Simulation summary

formula  symmetry  system  functional  remark  result  observed
Rb2TeO2F4  I4/m, #87  -1.6% uniaxial strain along [001]  r2SCAN  -  E_strain 0.216 meV/atom; uniaxial stress (tension positive) -0.219 GPa  -
LiAgS  Cmme, #67  -  PBEsol  -  E_f -0.71 eV atom⁻¹  -
ordered GeSe0.5Te0.5  Pmm2, #25  -  PET-OMat-S (machine-learned potential)  -  E_f -0.14 eV atom⁻¹  -
ordered Sn0.375Ge0.25Si0.375  Cm, #8  -  HSE06  doubtful  conduction-band effective mass 0.15 m₀  -
CuHg2AlSe4  I-42m, #121  -  HSE06  -  E_f -0.55 eV atom⁻¹  -
Pb2CdSn2S5  R-3m, #166  -1.5% biaxial strain in the (0001) plane  PBEsol  -  lowest zone-center optical phonon frequency (negative if imaginary) 40.15 cm^-1  -
Cu2ZnGeTe4  I-42m, #121  -  r2SCAN  -  lowest zone-center optical phonon frequency (negative if imaginary) 55.30 cm^-1; κl,avg (300 K) 10.17 W/(m K); lattice thermal conductivity κ⊥ (normal to c) at room temperature 10.73 W/(m K); c-axis lattice thermal conductivity at room temperature 9.045 W/(m K); lattice thermal conductivity (κxx + κyy + κzz)/3 at room temperature with one isotope per element 10.44 W/(m K)  thermal conductivity = 3.8 W/(m K) (295 K, less the electrons' part, room-temperature lattice conductivity)
HfMnCu3Zn  R3m, #160  -  PBEsol  not the ground state  E_f -0.02 eV atom⁻¹  -